DFT results

MnSeF in P3m1, #156
functional: rVV10
magnetization M: 1.3 μB/atom

Al3Co2(10-11) slab in R-3m, #166, thickness t = 4.7 Å
functional: LDA
magnetization M: 0.4 μB/atom

Pd2Pt3Fe4(001) slab in C2/m, #12, thickness t = 7.7 Å
functional: HSE06
magnetization M: 1.8 μB/atom

Ga4NiTi5(101) slab in P4/mmm, #123, thickness t = 11.0 Å
functional: optB88-vdW
magnetization M: 0.1 μB/atom

PdFeLa2O6 in R-3, #148
functional: PBEsol
remark: not the ground state
magnetization M: 0.3 μB/atom

CeOBiS2(100) slab in P4/nmm, #129, thickness t = 6.0 Å
functional: PBEsol
magnetization M: 0.1 μB/atom

CeAgPb in P63mc
functional: HSE06
magnetization M: 0.3 μB/atom

WCo7Rh in Imm2
functional: r2SCAN
magnetization M: 1.2 μB/atom

Mn2Rb3Br7(001) slab in I4/mmm, #139, thickness t = 13.6 Å
functional: PBEsol
remark: not the ground state
magnetization M: 0.8 μB/atom

Mn6CN2 in P-31m, #162
functional: HSE06
magnetization M: 1.8 μB/atom

InPd2Ce2(100) slab in P4/mbm, #127, thickness t = 3.8 Å
functional: PBEsol+SOC
remark: doubtful
magnetization M: 0.5 μB/atom

TiMn2Ga3 in Cmmm, (100) surface, 5.7 Å film
functional: r2SCAN
remark: doubtful
magnetization M: 1.0 μB/atom

vanadium dioxide(100) slab in I4/m, #87, thickness t = 15.0 Å
functional: PBEsol
magnetization M: 0.3 μB/atom

CoAuO2(11-20) slab in R-3m, #166, thickness t = 7.2 Å
functional: r2SCAN+rVV10
magnetization M: 0.4 μB/atom

CrHf2Si2(100) slab in P4/mbm, #127, thickness t = 12.8 Å
functional: PBEsol
magnetization M: 0.2 μB/atom

V2Fe3S4 in Cm
functional: r2SCAN
remark: doubtful
magnetization M: 0.7 μB/atom

rhombohedral chromium(III) chloride
functional: vdW-DF-cx
magnetization M: 0.8 μB/atom
experiment: saturation moment per atom 0.75 μB (rhombohedral low-temperature phase, in a saturating field, 2 K, magnetization)

CoNi5 in P4/mmm
functional: BLYP
magnetization M: 0.8 μB/atom

Al3Fe4, thin (001)-oriented layer, ~10 Å slab cut parallel to {100} of the cubic parent structure, with Si occupying the outermost Al sites
functional: HSE06
magnetization M: 1.5 μB/atom

silver ferrite, thin (001)-oriented layer, ca. 10 Å thick, in the ordered crystal's own setting
functional: r2SCAN
magnetization M: 1.2 μB/atom

GaRh2Mn in Fm-3m, #225
functional: PBEsol
magnetization M: 1.0 μB/atom

CoIr2(100) slab in C2/m, #12, thickness t = 14.0 Å
functional: PBEsol
magnetization M: 0.6 μB/atom

L21 Mn2TiGe(110) slab, thickness t = 8.2 Å
functional: BEEF-vdW
remark: doubtful
magnetization M: 0.7 μB/atom

ZnCo3(11-20) slab in P-6m2, #187, thickness t = 7.5 Å
functional: r2SCAN
magnetization M: 1.3 μB/atom